Simulation summary

body-centered cubic Mo | optB88-vdW | K0 263 GPa [experiment: bulk modulus = 261.2 GPa (bcc, polycrystal, 293 K)]
CsCl-type LaAg (space group Pm-3m) | rev-vdW-DF2 | K0 56 GPa [experiment: bulk modulus = 48.9 GPa (270 K, from measured elastic constants)]
K2Mg(CO3)2 (space group No. 166) | HSEsol, Reuss's bound, as under hydrostatic pressure | K0 53 GPa [experiment: bulk modulus = 57 GPa (single crystal, synchrotron single-crystal XRD in a diamond-anvil cell)]
Nb2SnC MAX phase | DFT-LDA | K0 187 GPa [experiment: bulk modulus = 180 GPa (211 MAX phase, hexagonal, powder, 300 K, high-pressure synchrotron XRD in DAC)]
Ca3Cr2Si3O12 (space group No. 230) | r2SCAN0 | K0 171 GPa [experiment: bulk modulus = 162 GPa (uvarovite, garnet, single crystal, 298 K, adiabatic)]
monoclinic ZnWO4 | r2SCAN+D3 | K0 167 GPa [experiment: bulk modulus = 145 GPa (wolframite, powder, high-pressure x-ray diffraction)]
C16 CuAl2 | optB88-vdW | K0 94 GPa [experiment: bulk modulus = 117 GPa (powder, equation of state fit)]
sellaite (MgF2) | SCAN | K0 110 GPa [experiment: bulk modulus = 101.9 GPa (298 K, ultrasonic pulse superposition)]
orthorhombic LaGaO3 (space group No. 62) | rVV10, under hydrostatic pressure | K0 153 GPa [experiment: bulk modulus = 165 GPa (second-order Birch-Murnaghan fit to published V-P data)]
Sr(NO3)2 (space group No. 205) | optB88-vdW | K0 38 GPa [experiment: bulk modulus = 33.66 GPa (293 K, from ultrasonic elastic constants)]
ZB GaAs | revTPSS | K0 67 GPa [experiment: bulk modulus = 78 GPa (single crystal, undoped, ultrasound)]
PrAlO3 (space group R-3c) | optB86b-vdW | K0 196 GPa